GST124, 2D slab / PBE (remark: doubtful) / E_vac − E_CBM 3.9 eV
CoFe6Pt (#123) / PBEsol / lowest zone-center optical phonon frequency (negative if imaginary) 130.8 cm⁻¹
CdHg4S5 (I-4m2), +4.5% uniaxial strain along [110], other dimensions held / PET-OMat-S (machine-learned potential) / E(ε) − E(0) 10.01 meV atom⁻¹ / uniaxial tensile stress (negative in compression) 2.577 GPa
BGaNP (#156) / MACE-MPA-0 (machine-learned potential) / volume 12 Å3/atom
As2Pt2Sr (#129), -2.4% equibiaxial strain in (100), other strain components zero / WC / near-Fermi-level density of states (DOS, window half-width ≈ 0.2 eV) 0.540 states/eV per atom
GaInN8Y6 (#12) / LDA / enthalpy of formation -1.6 eV atom⁻¹
Ag2Cu3InSn2 (#6) / r²SCAN / near-Fermi-level density of states (DOS, window half-width ≈ 0.2 eV) 0.317 states/eV per atom
wurtzite aluminum nitride (#186), under uniaxial strain of -1% in the [0001] direction / PBEsol / mh* (harmonic average over directions) 0.667 m₀ / E(ε) − E(0) 1.030 meV atom⁻¹ / uniaxial tensile stress (negative in compression) -3.054 GPa
CoLi6Sb2 (#189) / PBEsol / density ρ 3.654 g/cm³ / mean nearest-neighbour distance 2.726 Å / lattice parameter a 7.787 Å / unit-cell edge length c 2.978 Å / average distance from the Sb site to its 11 nearest neighbors 2.905 Å
CoNi2Si6 (#71) / optB86b-vdW / near-Fermi-level density of states (DOS, window half-width ≈ 0.2 eV) 0.151 states/eV per atom
calcium hafnate (#221), constrained to the SrHfO3 lattice / HSE06@PBE / theoretical bandgap 5.2 eV
As2GaIn3N2 (#115), +2% biaxial strain parallel to (100) / PBEsol / near-Fermi-level density of states (DOS, window half-width ≈ 0.4 eV) 0.190 states/eV per atom / E(ε) − E(0) 3.629 meV atom⁻¹ / average in-plane stress (σxx + σyy)/2 (tensile > 0) 1.872 GPa
As3In5P2 (#160) / RPBE / volume 30 Å3/atom
aluminum chloride, 2D slab, in-plane strain: -1%, biaxial / PBEsol (remark: without LO-TO splitting) / highest phonon wavenumber at q = 0 (without LO–TO splitting) 496 cm⁻¹
Ca2SnPBr3 (P4/mmm), -0.75% uniaxial strain along [100] / PBEsol / theoretical bandgap 0.0 eV
K2CaC2O6 (R-3m), -1% biaxial strain in the (10-10) plane / r²SCAN+rVV10 / theoretical bandgap 5.1 eV
CuAu-ordered AlAs2Ga (#115) / PBE / theoretical Eg (direct) 0.853 eV
Ge2SiSn (#8), ordered R3m structure with 25% unlike-atom pairs / PET-MAD-S 1.6 (machine-learned potential) / E_rel (reference: Cm ordering, 62% unlike pairs) 24.20 meV atom⁻¹
AsGaInP (#115), -3.6% equibiaxial strain in (110), other strain components zero / PET-OMat-S (machine-learned potential) (remark: without LO-TO splitting) / highest phonon wavenumber at q = 0 (without LO–TO splitting) 354 cm⁻¹
CuZn4 (#12) / PBE / theoretical bandgap 0.0 eV
cadmium germanium arsenide (#160), under an applied pressure of 12 GPa / PBEsol / near-Fermi-level density of states (DOS, window half-width ≈ 0.2 eV) 0.277 states/eV per atom / avg. Fermi velocity vF 4.759 10⁵ m/s
BiSbSeTe2, sheet, +4% biaxial strain in its plane / RPBE (remark: doubtful) / E_vac − E_CBM 5.0 eV
CoRh (#123) / LDA (remark: doubtful: the cells may be in different spin or electronic states, so their differences needn't come from the stated change) / total energy with respect to the R-3m-ordered phase -23.72 meV atom⁻¹
hafnium titanate (#109), +2.25% equibiaxial strain in (001), other strain components zero / PBEsol / mean nearest-neighbour distance 1.984 Å / longest center-to-vertex distance in the Ti coordination polyhedron 2.093 Å
tetragonal SiS2 (I-42d), +0.8% biaxial strain in the (001) plane / WC / volume 22 Å3/atom; vs expt.: unstrained SiS2 (I-42d): volume 21.34 Å³/atom (diffraction)
cubic hafnium oxide / mBJ / theoretical Eg (direct) 5.749 eV; vs expt.: HfO2 (phase not stated): smallest direct gap 5.9 eV
C4GePb5 (#160) / PET-OMAD-S (machine-learned potential) / GH 24.35 GPa / E_Hill 65.65 GPa / second-order elastic constant C11 112.5 GPa / second-order elastic constant C12 51.16 GPa / second-order elastic constant C13 54.07 GPa / second-order elastic constant C33 105.4 GPa
C2Si9Sn (#143), +2% equibiaxial strain in (0001), other strain components zero / PBEsol / theoretical Eg (direct) 1.135 eV
BaHf2O6Pb (#123) / r²SCAN / average electron effective mass 0.81 m₀
Pb2SSe, 2D slab / AM05 (remark: doubtful) / ionization potential (IP) 4.4 eV
CdMg2O6Zn3 (#156), -1% biaxial strain parallel to (11-20) / PBE / volume 10 Å3/atom
WBiI (P-6m2) / rev-vdW-DF2 / density ρ 11.30 g/cm³ / mean nearest-neighbour distance 2.864 Å / lattice parameter a 3.395 Å / unit-cell edge length c 15.30 Å / average distance from the Bi site to its 3 nearest neighbors 2.898 Å